Computed values

tetragonal NiPt in I4_1/amd
functional: r2SCAN
magnetic moment at the Ni site: 0.90 Bohr magnetons
magnetic moment at the Pt site: 0.45 Bohr magnetons
experimental value: Ni0.5Pt0.5 (alloy, Fm-3m): ordered moment 0.28 μB (for Ni, magnetic diffuse neutron scattering), ordered moment 0.17 μB (for Pt, magnetic diffuse neutron scattering)

orthorhombic Sr3Ni2CmO8 in Amm2
functional: r2SCAN+U
site-projected magnetic moment of curium: 6.41 Bohr magnetons

CsCuPuS3 in Cmcm
functional: r2SCAN+rVV10
magnetic moment at the Cu site: -0.11 Bohr magnetons
magnetic moment at the Pu site: 4.10 Bohr magnetons

monoclinic PuO2(SO4) in P2_1/c
functional: r2SCAN
magnetic moment at the Pu site: 1.62 Bohr magnetons

C32H30CoN2O10 in P-1
functional: r2SCAN+rVV10
magnetic moment at the N site: 0.03 Bohr magnetons
magnetic moment at the Co site: 2.59 Bohr magnetons

tetragonal Ba4AsP2 in I-42d
functional: r2SCAN+rVV10
magnetic moment at the As site: 0.18 Bohr magnetons
magnetic moment at the P site: 0.16 Bohr magnetons

cubic Laves phase SrRh2
functional: r2SCAN
magnetic moment at the Rh site: 0.29 Bohr magnetons

tetragonal RhPt6Ag in P4/mmm
functional: r2SCAN
magnetic moment at the Rh site: 1.20 Bohr magnetons